First-principles data

At the r2SCAN level, tetragonal Hf$_{3}$Ge (P4$_{2}$/n, no. 86) shows a volume of 20.2 Å³ per atom. According to r2SCAN+rVV10, rhombohedral Ag6PtCl12 (R-3) has a volume of 22.6 Å³ per atom. According to r2SCAN, monoclinic Y$_{6}$As$_{2}$P$_{3}$Se (C2/m, no. 12) has a volume of 23.6 Å³ per atom. According to r2SCAN, TiVGeC (P-3m1) has a volume of 12.5 Å³ per atom. According to r2SCAN, MgRhIn (P42/mmc) has a volume of 20.2 Å³ per atom. According to r2SCAN, tetragonal Pd$_{12}$ZnAl$_{3}$ (P4/mmm, no. 123) has a volume of 14.5 Å³ per atom. At the r2SCAN level, hexagonal ordered Ti$_{2}$In$_{0.5}$Al$_{0.5}$N (P$\bar{6}$m2, no. 187) shows a volume of 13.7 Å³ per atom. At the r2SCAN+rVV10 level, monoclinic Cd$_{2}$AsCl$_{2}$ (P2$_{1}$/c, no. 14) shows a volume of 25.5 Å³ per atom. Experimentally, it has a volume of 25.63 Å³/atom (diffraction). At the r2SCAN+rVV10 level, KCdICl2 (Cmcm) shows a volume of 30.6 Å³ per atom. According to r2SCAN+rVV10, cubic In$_{5}$S$_{4}$ (Pa$\bar{3}$, no. 205) has a volume of 26.7 Å³ per atom. At the r2SCAN level, monoclinic Ba$_{3}$Au$_{4}$Zn$_{7}$ (C2/m, no. 12) shows a volume of 22.6 Å³ per atom. At the r2SCAN+rVV10 level, rhombohedral Rb$_{3}$Dy$_{3}$ZrS$_{8}$ (R$\bar{3}$m, no. 166) shows a volume of 27.8 Å³ per atom. According to r2SCAN, Sc5CO5 (C2/m) has a volume of 11.9 Å³ per atom. According to r2SCAN, Sr(NH2)2 (P21/c) has a volume of 11.6 Å³ per atom. When Sr(NH2)2 (I41/amd) is measured, the volume is 11.58 Å³/atom (diffraction). According to r2SCAN+rVV10, rhombohedral MnZr$_{6}$I$_{12}$ (R$\bar{3}$, no. 148) has a volume of 33.7 Å³ per atom. According to r2SCAN, Sr11Al4Sn3 (Fm-3m) has a volume of 36.6 Å³ per atom. According to r2SCAN, orthorhombic RbBeCrS$_{3}$ (Cmcm, no. 63) has a volume of 20.5 Å³ per atom. At the r2SCAN level, orthorhombic MgHf$_{5}$Co$_{6}$ (Immm, no. 71) shows a volume of 15.5 Å³ per atom. At the r2SCAN+rVV10 level, C11H16Cl2HgN4 (P-1) shows a volume of 10.1 Å³ per atom. At the r2SCAN level, monoclinic CeAu2Ge2 (C2/m) shows a volume of 20.7 Å³ per atom. According to r2SCAN, monoclinic AuGe(PO$_{4}$)$_{2}$ (C2/m, no. 12) has a volume of 12.0 Å³ per atom. According to r2SCAN, ZrRu4Zn2Ge (P4/mmm) has a volume of 14.4 Å³ per atom. At the r2SCAN level, Fe3Ni (P2/m) shows a volume of 11.5 Å³ per atom. According to r2SCAN, hexagonal Hf$_{2}$MnGa$_{3}$ (P6$_{3}$/mmc, no. 194) has a volume of 16.5 Å³ per atom. According to r2SCAN+rVV10, orthorhombic In$_{2}$Sn$_{2}$Bi$_{3}$ (Cmmm, no. 65) has a volume of 29.6 Å³ per atom. According to r2SCAN, cubic Ra$_{2}$CdOsO$_{6}$ (Fm$\bar{3}$m, no. 225) has a volume of 14.9 Å³ per atom. According to r2SCAN, monoclinic Y$_{6}$GeAs$_{2}$Se$_{3}$ (C2/m, no. 12) has a volume of 24.6 Å³ per atom. At the r2SCAN+U level, Mn3(P2O7)2 (P-1) shows a volume of 12.8 Å³ per atom. At the r2SCAN+rVV10 level, triclinic C$_{15}$H$_{13}$BrO$_{4}$ (P$\bar{1}$, no. 2) shows a volume of 9.6 Å³ per atom. According to r2SCAN, monoclinic ScGa$_{2}$AlS$_{6}$ (C2/c, no. 15) has a volume of 20.1 Å³ per atom. According to r2SCAN+rVV10, BaSrSb3 (Pnna) has a volume of 34.7 Å³ per atom. At the r2SCAN level, Ce2CuScS5 (Cmc21) shows a volume of 20.7 Å³ per atom.